Simulation summary

## HfZr2N3 [P-3m1, No. 164]
PET-MAD-S 1.6 (machine-learned potential) results
bulk modulus B0: 212 GPa

## ZrWSn2Se4S4 [C2/m, No. 12], (100) in-plane biaxial strain of +1.5%
revPBE results
strain energy: 1.899 meV per atom
average in-plane normal stress (+ tensile, − compressive): 0.799 GPa

## WPb2 [P6_222, No. 180], under 1.5 GPa pressure
EAM (force field) results
volume per atom: 25.6 A^3/atom

## NbFeSb half-Heusler
LDA results
lowest q = 0 optical phonon frequency ν_opt (minus sign if imaginary): 215.9 cm-1

## Li2BiNbO6 [R-3, No. 148]
PBE+U results
conduction-band effective mass: 0.68 m0

## Ga4P3As [Amm2]
HSE06@PBE results
calculated Eg: 2.00 eV
lab value: GaP0.75As0.25 (alloy, F-43m): band gap = 2.12 eV (300 K, indirect, single-crystal epitaxial film, optical measurement)

## Mo4Co3Ni5Sn4 [P-43m]
SevenNet-0 (machine-learned potential) results
lowest q = 0 optical phonon frequency ν_opt (minus sign if imaginary): -71.94 cm-1

## K2SeBr6 [Fm-3m, No. 225], under biaxial strain of +1% in the (001) plane, other dimensions fixed
PBEsol results
conduction-band effective mass: 0.32 m0

## WMoCo6 [P-6m2, No. 187], (0001) in-plane biaxial strain of +0.5%
LDA results
near-Fermi-level density of states (DOS, window half-width ≈ 0.2 eV): 0.977 states/eV per atom
spin polarization near EF: -0.83 %
largest local magnetic moment (spin contribution): 0.163 μB

## Ge2Bi3SbTe8, 2D form, both in-plane lattice constants changed by -1.5%
PBEsol results
CBM depth below vacuum: 3.98 eV

## γ-P3N5, [001] axis strained uniaxially by -3.6%
PBEsol results
volume per atom: 9.0 A^3/atom
lab value: unstrained P3N5 (Imm2): volume = 9.25 Å³/atom (diffraction)

## Hf3Bi2S3 [P-62m, No. 189]
PBEsol results
calculated Eg: 0.00 eV